crystal & symmetry & case & method & remark & result & experiment \\
\hline
LiSbTe2 & R-3m & - & PBEsol & doubtful & direction-averaged optical dielectric constant 20.34; mean κ$_{lat}$ (T = 300 K) 1.325 W/(m·K); lattice thermal conductivity κ$_{⊥}$ (normal to c) at 300 K 1.525 W/(m·K); c-axis component of the lattice thermal conductivity tensor at 300 K 0.925 W/(m·K); κ$_{l}$,avg (300 K, no isotope scattering) 1.335 W/(m·K); isotropically averaged refractive index n(λ → ∞) 4.510 & - \\
Sc3In3AlGaN8 & P2/m & - & PBEsol & - & direction-averaged optical dielectric constant 9.126; isotropically averaged refractive index n(λ → ∞) 3.021 & - \\
Fr2AgBiBr6 & Fm-3m & - & GAM & - & direction-averaged optical dielectric constant 4.617; isotropically averaged refractive index n(λ → ∞) 2.149; birefringence (n$_{e}$ − n$_{o}$) 0.000 & - \\
ordered Mg$_{0.25}$Cd$_{0.75}$S & P-43m & - & r²SCAN+D4 & - & direction-averaged optical dielectric constant 4.947; isotropically averaged refractive index n(λ → ∞) 2.224; birefringence (n$_{e}$ − n$_{o}$) 0.000 & - \\
RbNaCdTe$_{2}$ & I-4m2 & - & PBEsol & doubtful & direction-averaged optical dielectric constant 6.354; isotropically averaged refractive index n(λ → ∞) 2.521 & - \\
PbMgCs2Te4 & I-42m, #121 & - & PBEsol & doubtful & direction-averaged optical dielectric constant 8.468; isotropically averaged refractive index n(λ → ∞) 2.910 & - \\
CsRhSe$_{2}$ & P-3m1 & - & PBEsol & doubtful & direction-averaged optical dielectric constant 12.43; mean κ$_{lat}$ (T = 300 K) 4.399 W/(m·K); lattice thermal conductivity κ$_{⊥}$ (normal to c) at 300 K 5.556 W/(m·K); c-axis component of the lattice thermal conductivity tensor at 300 K 2.087 W/(m·K); κ$_{l}$,avg (300 K, no isotope scattering) 4.466 W/(m·K); isotropically averaged refractive index n(λ → ∞) 3.525 & - \\
AgCd2GaSe2S2 & Fmm2 & - & r²SCAN+D3(BJ)-ATM & doubtful & direction-averaged optical dielectric constant 6.401; isotropically averaged refractive index n(λ → ∞) 2.530 & - \\
LaLiO2 & P63/mmc & - & EV93 & - & direction-averaged optical dielectric constant 3.369; isotropically averaged refractive index n(λ → ∞) 1.836; birefringence (n$_{e}$ − n$_{o}$) -0.264 & - \\
enargite-type Cu$_{3}$PS$_{4}$ & - & +1.6% biaxial strain parallel to (001) & PBEsol & doubtful & direction-averaged optical dielectric constant 10.34; isotropically averaged refractive index n(λ → ∞) 3.215 & - \\
KTaO3 & Amm2 & - & PBEsol & - & direction-averaged optical dielectric constant 5.458; isotropically averaged refractive index n(λ → ∞) 2.336 & KTaO3 (Pm-3m): electronic permittivity = 4.3 (single crystal, infrared reflectivity); KTaO3 (cubic perovskite, Pm-3m): refractive index = 2.24 (single crystal, paraelectric phase) \\
Cs2PdBr3Cl & Amm2 & - & EV93 & - & direction-averaged optical dielectric constant 2.646; isotropically averaged refractive index n(λ → ∞) 1.627 & - \\
ordered Cd$_{0.25}$Zn$_{0.75}$WO$_{4}$ & P2 & +2% biaxial strain in (100), no Poisson relaxation & r²SCAN+D3(BJ)-ATM & - & direction-averaged optical dielectric constant 4.704; isotropically averaged refractive index n(λ → ∞) 2.169 & - \\
ordered ZnS$_{0.25}$Se$_{0.5}$Te$_{0.25}$ & I-42m & - & PBEsol & doubtful & direction-averaged optical dielectric constant 7.592; mean κ$_{lat}$ (T = 300 K) 11.82 W/(m·K); lattice thermal conductivity κ$_{⊥}$ (normal to c) at 300 K 11.81 W/(m·K); c-axis component of the lattice thermal conductivity tensor at 300 K 11.85 W/(m·K); κ$_{l}$,avg (300 K, no isotope scattering) 12.30 W/(m·K); isotropically averaged refractive index n(λ → ∞) 2.755 & - \\
Sc$_{3}$In$_{3}$GaN$_{7}$ & R3m & - & PBEsol & doubtful & direction-averaged optical dielectric constant 10.23; isotropically averaged refractive index n(λ → ∞) 3.199 & - \\
In$_{3}$GaAl$_{3}$P$_{7}$ & R3m & - & PBEsol & doubtful & direction-averaged optical dielectric constant 9.727; mean κ$_{lat}$ (T = 300 K) 23.87 W/(m·K); lattice thermal conductivity κ$_{⊥}$ (normal to c) at 300 K 28.41 W/(m·K); c-axis component of the lattice thermal conductivity tensor at 300 K 14.80 W/(m·K); κ$_{l}$,avg (300 K, no isotope scattering) 24.06 W/(m·K); isotropically averaged refractive index n(λ → ∞) 3.119 & - \\
HfTiN$_{2}$O & I4mm & +0.8% biaxial strain parallel to (110) & PBEsol & doubtful & direction-averaged optical dielectric constant 7.388; isotropically averaged refractive index n(λ → ∞) 2.718 & - \\
Li4IClBr2 & I-4 & - & PBEsol & - & direction-averaged optical dielectric constant 2.929; isotropically averaged refractive index n(λ → ∞) 1.712; birefringence (n$_{e}$ − n$_{o}$) 0.000 & - \\
Ta2S5 & C2/c & - & r²SCAN+D3(BJ)-ATM & doubtful & direction-averaged optical dielectric constant 14.21; isotropically averaged refractive index n(λ → ∞) 3.769 & - \\
Pb2CdS3 & Immm & - & PBEsol & doubtful: it relaxed to a cell whose proportions differ from the given one's by over 8% & direction-averaged optical dielectric constant 14.47; isotropically averaged refractive index n(λ → ∞) 3.804 & - \\
Ca$_{2}$SiS$_{4}$ & Ama2 & - & PBEsol & - & direction-averaged optical dielectric constant 5.346; isotropically averaged refractive index n(λ → ∞) 2.312 & - \\
Be2Zn3CdSe3STe2 & P1 & - & PBEsol & - & direction-averaged optical dielectric constant 7.476; isotropically averaged refractive index n(λ → ∞) 2.734 & - \\
AuAgS$_{4}$ & P2/c & - & PBEsol & doubtful & direction-averaged optical dielectric constant 15.42; isotropically averaged refractive index n(λ → ∞) 3.926 & - \\
SnSi$_{4}$O$_{9}$ & C2 & - & AM05 & - & direction-averaged optical dielectric constant 3.465; isotropically averaged refractive index n(λ → ∞) 1.861 & - \\
SbPO5 & P4/nmm & - & PBEsol & - & direction-averaged optical dielectric constant 3.702; isotropically averaged refractive index n(λ → ∞) 1.924; birefringence (n$_{e}$ − n$_{o}$) -0.023 & - \\
ordered Y$_{2}$Se$_{0.5}$S$_{2.5}$ & Cm & - & r2SCAN & - & direction-averaged optical dielectric constant 5.561; isotropically averaged refractive index n(λ → ∞) 2.358 & - \\
CuYGeS4 & I-4 & - & PBEsol & doubtful & direction-averaged optical dielectric constant 9.668; isotropically averaged refractive index n(λ → ∞) 3.109 & - \\
AgAlO$_{2}$ & P3m1 & - & EV93 & - & direction-averaged optical dielectric constant 5.247; isotropically averaged refractive index n(λ → ∞) 2.291; birefringence (n$_{e}$ − n$_{o}$) 0.159 & - \\
SnPbGeTe$_{3}$ & Cc & - & r2SCAN & doubtful & direction-averaged optical dielectric constant 24.27; isotropically averaged refractive index n(λ → ∞) 4.927 & - \\
AgInSO$_{5}$ & C2/c & - & r2SCAN & - & direction-averaged optical dielectric constant 3.291; isotropically averaged refractive index n(λ → ∞) 1.814 & - \\
orthorhombic LaInO$_{3}$ & Pnma & - & PBEsol & - & direction-averaged optical dielectric constant 4.949; isotropically averaged refractive index n(λ → ∞) 2.225 & - \\
ordered AlP$_{0.4}$As$_{0.4}$Sb$_{0.2}$ & Imm2 & - & PBEsol & doubtful & direction-averaged optical dielectric constant 9.742; isotropically averaged refractive index n(λ → ∞) 3.121 & - \\